Calculated properties

Calculations on BaAl2ZrO6 (space group I-42m) with r2SCAN yield a theoretical band gap of 3.40 eV. Measurements on unstrained HfO2 (phase not stated) find a band gap of 5.6 eV. With GW (G0W0@PBE), we obtain for tetragonal HfO2 (-1.6% strain applied along the [100] axis) a theoretical band gap of 6.10 eV. In the lab, ZrSe2 (P-3m1) shows a band gap of 1.1 eV (1T). With GW (G0W0@LDA), we obtain for CdI2-type ZrSe2 a theoretical band gap of 0.58 eV. Calculations on Sn2SSe3 (space group P3m1) (at 6 GPa) with GW (G0W0@PBE) yield a theoretical band gap of 0.31 eV. With PBE, we obtain for KCuNbN2 (space group #115) a theoretical band gap of 0.00 eV. As measured, Si0.5Ge0.5 (alloy, amorphous) has an optical gap of 1.43 eV (film, hydrogenated a-Si,Ge:H, about 50 at.% Ge, magnetron sputtered, Tauc plot). With GW (G0W0@PBEsol), we obtain for SiGe (space group #156) ((0001) biaxial strain, ε_∥ = +1.5%, ε_⊥ = 0) a theoretical band gap of 0.81 eV. As measured, In0.5Ga0.5N (alloy, wurtzite, P63mc) has a band gap of 1.75 eV (film, 295 K, optical absorption). Calculations on InGaN2 (space group #156) with HSE06 yield a theoretical band gap of 1.06 eV. Calculations on Nb3MoO8 (space group #65) with LDA yield a theoretical band gap of 0.00 eV. Measurements on unstrained Ti3C2Si (P63/mmc) find a band gap of 0 eV (a metal, no gap). Calculations on alpha-Ti3C2Si ((0001) biaxial strain, ε_∥ = +3%, ε_⊥ = 0) with PBE yield a theoretical band gap of 0.00 eV. Calculations on CuPt-ordered In2PAs (space group R3m) (-1.5% biaxial strain in the (0001) plane) with HSE03 yield a theoretical band gap of 0.52 eV. Experimentally, SiO2 (amorphous, fused silica) has a band gap of 9.0 eV (298 K). Calculations on SiO2 (space group #180) with PBE+D3(BJ) yield a theoretical band gap of 6.83 eV. Calculations on CdZnO2 (space group P3m1) with vdW-DF-C09 yield a theoretical band gap of 0.00 eV. When HfS2 (P-3m1) is measured, the band gap is 1.9 eV. Calculations on HfS2 (space group #225) with PBE yield a theoretical band gap of 0.00 eV. Calculations on Ga5AlP3As3 (space group Pmm2) (-2% uniaxial strain along [001]) with HSE06@PBE yield a theoretical band gap of 1.77 eV. With AM05, we obtain for Sr2TiNbO6 (space group P4/mmm) (-3% biaxial strain in the (001) plane) a theoretical band gap of 0.00 eV. Experimentally, K3Sb (α) at ambient pressure has a band gap of 1.1 eV. Calculations on K3Sb (space group Fm-3m) (at 2 GPa) with B3LYP yield a theoretical band gap of 2.80 eV. Calculations on In2Ga2Se3Te (space group #156) (under +2.25% shear between [1-100] and [0001]) with HSE03 yield a theoretical band gap of 0.49 eV. Experiment gives Bi (phase not stated) a band gap of 0.8 eV (monolayer, planar honeycomb bonded to SiC(0001), topologically nontrivial gap). Calculations on Bi (space group P4/nmm) with PW91 (remark: doubtful) yield a theoretical band gap of 0.00 eV. With PBE, we obtain for YInSc5N7 (space group Cm) (+2% biaxial strain in the (001) plane) a theoretical band gap of 0.38 eV. As measured, unstrained Fe (phase not stated) has a band gap of 0 eV (a metal, no gap). Calculations on Fe (space group #139) (biaxial ε_∥ = -3%, (100) plane) with PBEsol yield a theoretical band gap of 0.00 eV. Experiment gives unstrained TlI (Cmcm) a band gap of 2.87 eV (single crystal, 2 K, polarised reflectance). Calculations on TlI (space group #225) (biaxial ε_∥ = -0.5%, (001) plane) with HSE06@PBE yield a theoretical band gap of 2.69 eV. Calculations on Ge7Si5 (space group #8) (biaxial ε_∥ = -3.6%, (001) plane) with LDA (remark: doubtful: so small a gap may close between the k-points) yield a theoretical band gap of 0.10 eV. Calculations on Mg3CTe (space group Pm-3m) (-1.2% biaxial strain in the (001) plane) with r2SCAN yield a theoretical band gap of 1.03 eV. Calculations on CuAlCr2Se6 (space group #146) with HSE06 yield a theoretical band gap of 0.00 eV.